We ran DFT (PBE) on HfPtSi [Pnma] and found that its volume is 16.2 Å³ per atom. As measured, HfPtSi (Pnma) has a volume of 15.91 Å³/atom (diffraction). We ran MACE-MPA-0 (machine-learned potential) on tin dioxide [I4̄] and found that its volume is 24.5 Å³ per atom. In experiments on SnO2 (P42/mnm), the volume is 11.92 Å³/atom (diffraction). When AlB₅N₆ [P6̄2m] is calculated with GFN1-xTB (tight binding), the volume is 10.2 Å³ per atom. When InAl₂GaP₄ [Cm] is calculated with DFT (PBE), the volume is 22.1 Å³ per atom.